Calculated properties

GaAs doped to 10^18.85 cm⁻³ with beryllium and grown at 900 °C in 10^0 bar of hydrogen with the anion chemical potential a fraction 0.54 of the way from the anion-poor to the anion-rich limit was studied in VASP (PBEsol), where its log₁₀(p/cm⁻³) equals 18.85, its acceptor ionization energy equals 0.0202 eV and its supersaturation in energy terms equals -0.985 eV.
Within HSE (33% exact exchange) with PBEsol spin-orbit shift, zinc-doped GaAs with a dopant concentration of 10^18.2 cm⁻³, grown at 400 °C and anion share 0.6 is found to have an acceptor ionization energy of 0.0236 eV.
Within VASP (mBJ), a 4H-BN epilayer (6 µm, 1E16 cm⁻³ doping) (remark: an upper limit) is found to have a log10 tunneling leakage at breakdown of -20 A/cm².
Within PBE, CsPtSi [P4/nmm, No. 129] is found to have a volumetric mass density of 5.21 g/cc, an atomization energy per atom of 4.04 eV/atom and a DOS(EF) of 0.60 per eV per atom.
Within r2SCAN+rVV10, Ba2Ca(O2)3 [Immm] is found to have a calculated energy band gap of 2.73 eV.
NaAlGeO4 [Pc, No. 7] was studied in r²SCAN, where its volumetric mass density equals 3.16 g/cc and its atomization energy per atom equals 5.26 eV/atom.
Within r²SCAN, Ra2SiS4 [P2_1/m, No. 11] is found to have a total magnetic moment per atom of 0.00 Bohr magnetons per atom.
The (110) face of YSbSe [I4/mmm, No. 139] was studied in r2SCAN+rVV10, where its E_vac − E_VBM equals 4.43 eV.
Within PBE, AuCu3-type ThSn3 is found to have a V/N of 27.0 Å3/atom. Experimentally, it has a volume of 26.31 Å³/atom (diffraction).
Within r2SCAN+rVV10, Zr3Bi2H4 [I4/mmm, No. 139] is found to have a total magnetic moment per atom of 0.00 Bohr magnetons per atom.
Within HSE06, Li4TaN3 [Ibca] is found to have a calculated direct gap Eg^dir of 4.00 eV.
Within VASP (PBEsol with hybrid band edges), CuI doped to 10^15.5 cm⁻³ with lithium and grown at 210 °C in 10^0 bar of hydrogen with the anion chemical potential a fraction 0.8 of the way from the anion-poor to the anion-rich limit (remark: hydrogen from H2 or its compound with the anion, whichever gives it the lower chemical potential) is found to have a log₁₀(p/cm⁻³) of 18.75, an acceptor ionization energy of 0.150 eV, a log₁₀ of the solubility C_sol in cm⁻³ of 21.19 and a supersaturation in energy terms of -0.545 eV.
A hydrogen interstitial in InAlCl4 [I4_1/a, No. 88] was studied in r2SCAN+rVV10, against HSE06's band edges, where its depth of the hydrogen interstitial donor level below the conduction band edge equals 2.82 eV, its acceptor level above the VBM equals 1.98 eV and its ionisation energy of the defect's deepest level with respect to the closer band edge equals 1.98 eV.
The (01-12) surface of Ca2Pt3Ga [R-3m] was studied in r²SCAN, where its surface energy per unit area equals 1.19 J/m2.
Within our DFT code (PBEsol), Si: silicon with 3 N added and 1 Si removed, in charge state +1, structure b19035 is found to have a total energy change from the initial state of -1.42 eV.
Within r2SCAN+rVV10, TlScF6 [R-3, No. 148] is found to have an electron effective mass for density of states calculations of 0.87 m₀, an electron effective mass in the lightest direction of 0.85 m₀, an effective electron mass mn* in the direction of largest mass of 0.94 m₀, a splitting between the lowest and next conduction bands at the conduction band minimum of 3.14 eV, a hole DOS mass of 16.04 m₀ and an effective hole mass mh* along the direction of smallest mass of 7.44 m₀.